First-principles data

According to LDA, Al5PAs4 in R3m (remark: doubtful: it includes the strain energy of another functional's geometry) has a formation energy of -0.52 eV atom⁻¹. According to PBEsol, SrCaPI in Pmm2 has a length of lattice vector a of 4.674 Å, a lattice constant b of 4.772 Å, a c lattice constant of 7.401 Å, a density of 2.873 g cm⁻³ and an avg. NN distance rNN of 2.860 Å. According to PBEsol, RuNiGe4 in R-3m has a mean atomic volume of 15.9 Å^3/atom. At the MS2 level, a sheet of PbBr2 (biaxially strained in plane by +2.4%) shows a conduction band minimum below the vacuum level of 4.22 eV. According to PET-OMat-S (machine-learned potential), V2SiN in P4/mmm (remark: not the ground state) has an elastic stiffness c44 of 31.95 GPa, a ν (Hill average) of 0.336, a longitudinal sound velocity vl (polycrystalline) of 7.372 km/s, an aggregate shear-wave velocity VS of 3.666 km/s and a Debye temperature derived from elastic moduli of 537.2 K. At the HSE06 level, CsRbSnI6 in F-43m shows a calculated band gap of 0.70 eV. At the LDA level, ZrS2 in P4_2/nmc shows a formation energy of -1.64 eV atom⁻¹. In experiments on ZrS2 (P-3m1), the formation enthalpy is -576.9 kJ/mol (at 298 K). According to PBE, CoCuAl3 in I4mm has a mean atomic volume of 13.3 Å^3/atom. According to rigid-ion Morse (force field), Mg2Zn5O7 in R3m (at 4 GPa) has a mean atomic volume of 11.5 Å^3/atom. According to rigid-ion Morse (force field), SiGeO4 in I4_1md (remark: without LO-TO splitting) has an ω_max(Γ) of 1023 1/cm. At the LDA level, rock-salt PbS ([001] axis strained uniaxially by +1.5%) shows a mean atomic volume of 25.4 Å^3/atom. Experimentally, unstrained PbS (Fm-3m) has a volume of 25.98 Å³/atom (200 K, diffraction). At the SCAN level, BaMn2P2 in I4/mmm shows a calculated band gap of 0.00 eV.